{"compound": "monoclinic ScInGe2O7", "space_group": "C2, no. 5", "method": "PBE", "bulk modulus K [GPa]": 134}
{"compound": "tetragonal Zn3CdSe4", "space_group": "I-42m, no. 121", "method": "r²SCAN+D4", "bulk modulus K [GPa]": 25}
{"compound": "Ge4TeSe3", "space_group": "R3m", "experimental value": "Ge4TeSe3 (alloy, P63mc): bulk modulus 20 GPa (synchrotron powder XRD in a diamond anvil cell)", "method": "MACE-MPA-0 (machine-learned potential)", "bulk modulus K [GPa]": 34}
{"compound": "monoclinic Ge3Sn2SiN8", "space_group": "Pm, no. 6", "method": "PBEsol", "bulk modulus K [GPa]": 118}